Calculated properties

formula	space group	case	theory	remark	result	experimental value
monoclinic zinc vanadium oxide (ZnVO$_3$)	C2/c	AFM, alternating (001) planes	DFT-r2SCAN	-	density ρ 5.060 g/cc; average nearest-neighbor distance ⟨d$_{NN}$⟩ 1.866 angstrom	-
orthorhombic Cu$_2$CrGeSe$_4$	Pmn2$_1$	-	MACE-MPA-0 (machine-learned potential)	-	G$_H$ 11.07 GPa; VRH Young's modulus 31.15 GPa; ν$_{VRH}$ 0.407; polycrystalline longitudinal sound velocity 3.698 km/s; isotropic aggregate V$_S$ 1.467 km/s; Θ$_D$ (elastic) 174.3 K	-
tetragonal CaAuGa$_6$ intermetallic	P4/mmm	15 GPa	DFT-PBEsol	-	DOS within ~0.2 eV of E$_F$ 0.191 states/eV per atom	-
B2 NiHf	Pm-3m	-	WC	doubtful: it includes the strain energy of another functional's geometry	formation energy per atom -0.44 eV per atom	NiHf (Cmcm): formation enthalpy -96.6 kJ/mol (298 K, direct synthesis calorimetry)
cubic VFeCoGa intermetallic	F-43m	+1.6% axial strain along [001] at fixed cross-section	MS1	-	net magnetic moment μ 0.25 μ_B/atom	-
tetragonal RhTi$_4$Al$_5$ intermetallic	P4/mmm	-	BEEF-vdW	-	DOS within ~0.2 eV of E$_F$ 0.841 states/eV per atom; G$_H$ 72.06 GPa; VRH Young's modulus 180.9 GPa; stiffness matrix element C11 222.7 GPa; stiffness matrix element C12 55.53 GPa; stiffness matrix element C13 98.70 GPa	-
tetragonal cesium lanthanum titanium oxide (CsLaTi$_2$O$_6$)	P4/mmm	-	rSCAN	doubtful: it includes the strain energy of another functional's geometry	formation energy per atom -3.25 eV per atom	-
monoclinic magnesium tin iodide (MgSn$_2$I$_6$)	C2/m	-	DFT (LDA)	-	average electron effective mass 0.40 m_e	-
orthorhombic Ta$_3$FePd intermetallic	Cmme	-	DFT-r2SCAN	-	net magnetic moment μ 0.37 μ_B/atom	-
tetragonal Cu$_4$In$_3$ intermetallic	I4/mmm	-	DFT-PBEsol	-	cell volume per atom 16.1 Å³ per atom	-
TiZr3S4Se4	P3m1	+1% uniaxial strain along [1-100], other dimensions held	rev-vdW-DF2	doubtful: the gap is so narrow that the bands may be crossed or inverted	calculated electronic band gap 0.13 eV	-
monoclinic NiPtBi$_3$ intermetallic	P2$_1$/m	-	DFT-r2SCAN	-	lattice parameter a 7.580 angstrom; cell length b 4.084 angstrom; length of lattice vector c 7.637 angstrom; density ρ 12.44 g/cc; average nearest-neighbor distance ⟨d$_{NN}$⟩ 2.739 angstrom; conventional unit cell angle β 96.05 °	-
monoclinic CdHg$_3$Mg$_4$S$_2$Se$_6$	Cm	-	PBEsol+D3(BJ)	-	calculated lowest direct band-gap energy E$_{dir}$ 0.559 eV	-
orthorhombic HfSeTe	Immm	4.5 GPa	HISS	doubtful	calculated lowest direct band-gap energy E$_{dir}$ 1.011 eV	-
Sc4RhCo2Zn	R-3m	-	DFT-PBEsol	-	formation energy per atom -0.50 eV per atom	-
cubic Ni$_2$CoPb intermetallic	F-43m	-	PBEsol+DMFT	-	largest long-lived d-shell local moment in the paramagnetic state 0.665 Bohr magnetons; largest instantaneous d-electron local moment 1.488 Bohr magnetons; mass enhancement m*/m 2.010	-
RuZr2N	Immm	-	MACE-MPA-0 (machine-learned potential)	-	cell volume per atom 16.3 Å³ per atom	-
monoclinic Fe$_7$Ni$_3$ intermetallic	C2/m	ε_[001] = +2%, uniaxial	BEEF-vdW	-	DOS within ~0.2 eV of E$_F$ 0.985 states/eV per atom; spin polarization near E$_F$ -42.45 %; highest spin magnetic moment among all atomic sites 2.497 Bohr magnetons	-
Zr2Ti4GeAs2	Amm2	at 4.5 GPa	DFT-PBEsol	-	cell volume per atom 16.7 Å³ per atom	-
tetragonal rubidium nickel hydride (Rb$_2$NiH$_4$)	I4/mmm	-	DFT-r2SCAN	-	stiffness matrix element C33 31.13 GPa; stiffness matrix element C44 7.28 GPa; ν$_{VRH}$ 0.298; polycrystalline longitudinal sound velocity 3.000 km/s; isotropic aggregate V$_S$ 1.609 km/s; Θ$_D$ (elastic) 197.7 K	-
monoclinic copper zinc silicide (Cu$_2$ZnSi$_2$)	C2/m	biaxially strained by -2% in the (001) plane	DFT-HSE06	-	DOS within ~0.2 eV of E$_F$ 0.221 states/eV per atom; ⟨σ$_∥$⟩ (tension positive) -3.701 GPa	-
tetragonal TaMn$_2$In intermetallic	P4/mmm	ferromagnetic	DFT-r2SCAN	-	calculated electronic band gap 0.00 eV	-
ZrSiO4	I41/amd	+2% biaxial strain in the (110) plane, other dimensions held	DFT-HSE06	-	calculated lowest direct band-gap energy E$_{dir}$ 6.538 eV; E(ε) − E(0) 13.56 meV/atom; ⟨σ$_∥$⟩ (tension positive) 10.09 GPa	-
Rb2PdS2	Cmc21	-	DFT-r2SCAN	-	G$_H$ 11.38 GPa; VRH Young's modulus 30.82 GPa; ν$_{VRH}$ 0.353; polycrystalline longitudinal sound velocity 3.480 km/s; isotropic aggregate V$_S$ 1.657 km/s	-